Simulation summary

Calculations on hexagonal Y3Ni2MnAl3 (P-62m, hexagonal) (spins parallel) with WC yield a maximum local spin moment of 2.632 μ_B.
With PBEsol, we obtain for tetragonal HfPd (P4/nmm, tetragonal) (+3% biaxial strain in the (110) plane) a mean atomic volume of 18.4 Å³/atom.
With r2SCAN+SOC, we obtain for orthorhombic CsPo (Pbam, orthorhombic) (remark: doubtful: it includes the strain energy of another functional's geometry) a formation energy per atom of -0.88 eV atom⁻¹.
Calculations on orthorhombic CsKHgPb (Ama2, orthorhombic) with PET-OMat-S (machine-learned potential) (remark: without LO-TO splitting) yield a top zone-centre optical mode of 122 cm^-1.
With WC, we obtain for Fe2Pt3Pd2 (C2/m) (spins parallel) a maximum local spin moment of 3.011 μ_B.
Calculations on triclinic Li2Ba7Sn2P12O40 (P-1, triclinic) with HSE06 yield a mean atomic volume of 14.9 Å³/atom.
Calculations on cubic KVCl6 (F-43m, cubic) with PBEsol yield a Poisson's ratio νH in the Hill approximation of 0.355, a longitudinal acoustic velocity (polycrystalline average) of 2.434 km/s, an isotropic aggregate VS of 1.154 km/s and a Debye temperature from elastic constants of 128.2 K.
Calculations on orthorhombic ZrCoNiCu (Pmmm, orthorhombic) with HSE06 yield a bulk modulus B of 174 GPa.
Calculations on triclinic Ga2Al2PSb3 (P1, triclinic) with r²SCAN yield a mean atomic volume of 26.7 Å³/atom.
With BLYP, we obtain for Na2FeBr4 (Cmmm) (spins up-up-down) (remark: doubtful) an energy relative to the FM-initialized state of 23.15 meV per Fe atom.
Calculations on orthorhombic CrTiH5 (Immm, orthorhombic) with HSE06 yield a magnetic moment per atom of 0.42 μ_B/atom.
With PET-OMat-S (machine-learned potential), we obtain for monoclinic PdAgF4 (C2/m, monoclinic) a lowest Γ-point phonon frequency excluding acoustic modes (imaginary reported as negative) of 70.11 cm^-1.
Calculations on trigonal InGa5P2Sb4 (P3m1, trigonal) (+0.75% biaxial strain in the (0001) plane) with r²SCAN yield a mean atomic volume of 27.2 Å³/atom.
With OFR2, we obtain for Ga6N2P3Sb (Pm) a R(589 nm) of 31.88 %, a n at 589 nm of 3.434, an extinction coefficient at 589 nm of 0.709, a n at 193 nm of 1.677 and an extinction coefficient at 193 nm of 2.625.
Calculations on D022 VPt3 with PBEsol yield a formation energy per atom of -0.48 eV atom⁻¹. Experiment gives VPt3 (I4/mmm) a formation enthalpy of -110 kJ/mol (direct synthesis calorimetry at 1473 K).
Calculations on monoclinic Cd2SnS3 (C2/c, monoclinic) with MACE-MPA-0 (machine-learned potential) yield an isotropic aggregate VS of 2.150 km/s and a Debye temperature from elastic constants of 254.8 K.
With r2SCAN+D3(BJ), we obtain for romarchite (SnO) (+1.2% shear strain between [001] and [110]) an elastic strain energy of 0.240 meV atom⁻¹ and a shearing stress (τ) of 0.372 GPa.
With PET-OMat-S+D3(BJ) (machine-learned potential), we obtain for rhombohedral LiScSeTe (R3m, rhombohedral) a mean atomic volume of 27.6 Å³/atom.
Calculations on SC16 GaAs (Pa-3, cubic) with PET-OMAD-S (machine-learned potential) yield a bulk modulus B of 60 GPa. Experiment gives GaAs (zincblende, F-43m) a bulk modulus of 75.3 GPa.
With r2SCAN+D3(BJ), we obtain for monoclinic C4H8N12O6 (P21/c, monoclinic) a theoretical minimum direct band gap of 2.172 eV.
With HSE06, we obtain for trigonal SnTaMoS6 (P3m1, trigonal) (at 3 GPa) a theoretical Eg of 0.00 eV.
With rVV10, we obtain for C14H4Se12 (P-1) an effective mass of electrons of 2.30 mₑ.
With PET-OMat-S (machine-learned potential), we obtain for tetragonal CrMnCu6 (P4/mmm, tetragonal) (remark: not the ground state) a lowest Γ-point phonon frequency excluding acoustic modes (imaginary reported as negative) of 115.5 cm^-1.
With r2SCANh, we obtain for lonsdaleite Ge (+1.5% shear strain between [0001] and [1-100]) a theoretical minimum direct band gap of 0.507 eV.